First-principles data

Calculations on CoNi2Pd (No. 119) with PET-OMat-S (machine-learned potential) (remark: without LO-TO splitting) yield a highest zone-center phonon frequency of 251 cm⁻¹.

Calculations on AlB3N2Sb2 (No. 156) with r2SCAN+rVV10 yield a volume of 15 Å³ per atom.

With PET-OMat-S (machine-learned potential), we obtain for alpha-NaAlO2 (R-3m) (+2.4% biaxial strain in the (0001) plane) a volume of 10 Å³ per atom.

With non-SCC DFTB+LJ (tight binding), we obtain for BN (No. 42) (remark: doubtful: it includes the strain energy of another functional's geometry) an energy relative to the P63/mmc structure of 2.43 meV/atom.

With LDA, we obtain for MgN2 (I4/mmm) a formation energy of -0.3 eV per atom.

With GGA-PBE, we obtain for AgCrSe2 (No. 160) (under biaxial strain of +3% in the (11-20) plane) a net magnetic moment of 0.8 μB per atom. When unstrained AgCrSe2 (hexagonal delafossite-type, polar R3m) is measured, the saturation moment per atom is 0.7 μB (single crystal, in a saturating field, pulsed-field magnetization).

With r²SCAN, we obtain for VGe2Sb (No. 160) a formation energy of 0.2 eV per atom.

Calculations on Cs2PbGeI6 (No. 225) (+3% biaxial strain in (001), no Poisson relaxation) with PET-OMat-S (machine-learned potential) yield an energy relative to the unstrained cell of 10.46 meV/atom and a mean in-plane stress, positive in tension of 1.068 GPa.